Simulation summary

- CSTi$_2$ MAX phase, biaxial ε$_∥$ = +1%, (0001) plane: r2SCAN V/N 12.6 A^3/atom; vs measured: unstrained CSTi2 (P63/mmc): volume 12.49 Å³/atom (diffraction)
- D022 Al$_3$Nb: PET-OMAD-S (machine-learned potential) elastic stiffness coefficient c$_{44}$ 83.85 GPa, Hill-averaged Poisson ratio 0.202, longitudinal sound speed in the polycrystalline material 7.037 km/s, transverse wave speed c$_T$ in a polycrystalline solid 4.303 km/s, Debye temperature (elastic) 565.4 K
- CaAg$_3$ intermetallic (Pm$\bar{3}$m): PBEsol density of states within about 0.4 eV of the Fermi energy 0.443 states/eV per atom, maximum zone-centre phonon frequency ω$_{max}$ of the modelled cell 203.0 1/cm, ΔH$_{mix}$ from the Fm$\bar{3}$m end members Ca and Ag -128.9 meV per atom
- scandium indium nitride (ScInN$_2$) (P3m1): PBEsol (remark: doubtful) m$_h$* (harmonic average over directions) 0.581 m₀
- magnesium bismuth arsenide (Mg$_6$Bi$_3$As) (Cm): LDA (remark: doubtful: it includes the strain energy of another functional's geometry) ΔH$_f$ -0.33 eV per atom
- CaF2-type CoSi$_2$, -3% [001] uniaxial strain: RPBE V/N 12.9 A^3/atom; vs measured: unstrained CoSi2 (Fm-3m): volume 12.87 Å³/atom (diffraction)
- TiVGe2 (P4/mmm): PBEsol (remark: doubtful) ρ$_{ab}$ (phonon-limited, 300 K) 121.6 micro-ohm cm, phonon-limited electrical resistivity ρ$_c$ at 300 K 84.44 micro-ohm cm, total EPC strength λ 1.013, electron mean free path (EMFP) at 300 K 1.503 nm
- layered lithium cobalt oxide (R-3m): RPBE (remark: without LO-TO splitting) top zone-centre optical mode 558 1/cm; vs measured: highest zone-centre phonon 595 cm⁻¹ (rhombohedral layered, Raman spectroscopy)